{"compound": "trigonal ScGe2SbTe5", "space_group": "No. 156", "system": "Pb-for-Sb substitution (PbSb), substitution level 1/4", "method": "DFT (LDA)", "remark": "doubtful: it includes the strain energy of another functional's geometry", "substitution energy [eV]": -0.3}
{"compound": "3R-CuScO2", "system": "neutral Cu monovacancy (VCu), simulation box of 28 atoms", "method": "DFT-PBEsol", "remark": "doubtful", "M_tot per cell [μB]": 1, "maximum local spin moment [μB]": 0.129}
{"compound": "rhombohedral PtTe", "space_group": "No. 166", "system": "P-for-Te substitution (PTe), (0001)-oriented, in-plane biaxial strain of +1%, 1 of 14 sites doped", "method": "PET-OMat-S (machine-learned potential)", "substitution energy [eV]": 0.2}
{"compound": "3R-MoS2", "system": "atomically thin sheet, 2 monolayers", "method": "non-SCC DFTB+LJ (tight binding)", "directionally averaged hole effective mass (harmonic mean) [mₑ]": 0.674}
{"compound": "Heusler CuAuZn2", "space_group": "No. 225", "method": "RPBE", "heat of formation [eV/atom]": -0.1}
{"compound": "tetragonal Fe2CoPd", "space_group": "No. 123", "method": "DFT-PBE", "volume per atom [Å^3/atom]": 13}
{"compound": "In3Ga3P2As4", "space_group": "C222", "method": "DFT-r2SCAN", "directionally averaged hole effective mass (harmonic mean) [mₑ]": 0.075}
{"compound": "rocksalt GaN(001) surface", "space_group": "No. 225", "system": "6.4-Å-thick slab", "method": "DFT-HSE06", "electron affinity [eV]": 4.6, "measured": "GaN (wurtzite, P63mc): electron affinity = 4.1 eV (298 K)"}
{"compound": "rhombohedral CdCl2", "space_group": "No. 166", "system": "atomically thin sheet, 1L", "method": "PBE0@PBE", "IP [eV]": 9.3}
{"compound": "Zr2PtCu", "system": "(110) film, about 9 Å thick, with Li for the outermost Cu", "method": "DFT-PBEsol", "electron work function [eV]": 3.9}
{"compound": "MgO(001) surface", "system": "6.2-Å-thick slab", "method": "DFT-PBEsol", "theoretical smallest direct gap [eV]": 3.753, "measured": "bulk MgO (Fm-3m): band gap = 7.77 eV (reflectance)"}
{"compound": "K2PtCl6-type Rb2WCl6(111) surface", "system": "11.4-Å-thick slab", "method": "DFT-PBEsol", "specific surface energy [J m-2]": 0.1}
{"compound": "Ca6AuMg", "space_group": "C2/m", "method": "DFT-PBE", "heat of formation [eV/atom]": -0.2}
{"compound": "rhombohedral SnBiSbTe4", "space_group": "No. 160", "system": "atomically thin sheet, 1L", "method": "DFT-HSE06", "remark": "doubtful", "electron affinity [eV]": 4.3}
{"compound": "rhombohedral K4BePAs(11-20) surface", "space_group": "No. 160", "system": "8.5-Å-thick slab", "method": "DFT-HSE06", "IP [eV]": 2.9}
{"compound": "TiO2 (anatase)", "system": "N-for-O substitution (NO), 25% N doping, +2.4% biaxial strain in the (001) plane", "method": "TPSS", "M_tot per cell [μB]": 1, "maximum local spin moment [μB]": 0.515}
{"compound": "trigonal SnO2(0001) surface", "space_group": "No. 152", "system": "10.4-Å-thick slab", "method": "DFT-PBEsol", "electron affinity [eV]": 5.6, "measured": "SnO2 (P42/mnm): electron affinity = 4.3 eV"}
{"compound": "orthorhombic MgZnO2", "space_group": "No. 31", "system": "N-for-O substitution (NO) (next to 1 Mg and 3 Zn), 6.25% N doping, +1% biaxial strain in the (001) plane ({100} in the parent tetragonal cell)", "method": "DFT-PBEsol", "lattice constant a [Å]": 3.301, "lattice parameter b [Å]": 5.527, "unit-cell parameter c [Å]": 5.461, "average distance from the impurity site to the 4 nearest atoms [Å]": 1.987, "volumetric strain based on volume per atom [%]": 0.145}
{"compound": "molybdomenite (PbSeO3)", "system": "(001) slab, 6.4-Å-thick slab", "method": "DFT-PBE", "specific surface energy [J m-2]": 0.1}
{"compound": "monoclinic TaZrS4", "space_group": "No. 10", "system": "atomically thin sheet, 4 monolayers", "method": "DFT (LDA)", "electronic density of states near the Fermi level (within about 0.2 eV) [states/eV per atom]": 0.373}
{"compound": "Na4SnO3", "space_group": "Cc", "method": "DFT-r2SCAN", "remark": "doubtful: it includes the strain energy of another functional's geometry", "heat of formation [eV/atom]": -1.6}
{"compound": "monoclinic KH2OBr2Cl", "space_group": "No. 7", "method": "DFT-PBEsol", "heat of formation [eV/atom]": -1.0}
{"compound": "trigonal Te(0001) surface", "space_group": "No. 152", "system": "13.9-Å-thick slab", "method": "PBEsol+D3(BJ)", "remark": "doubtful: it includes the strain energy of another functional's geometry", "specific surface energy [J m-2]": 1.1}
{"compound": "trigonal Ga2NP(11-20) surface", "space_group": "No. 156", "system": "7.0-Å-thick slab", "method": "DFT-PBEsol", "electron affinity [eV]": 4.2}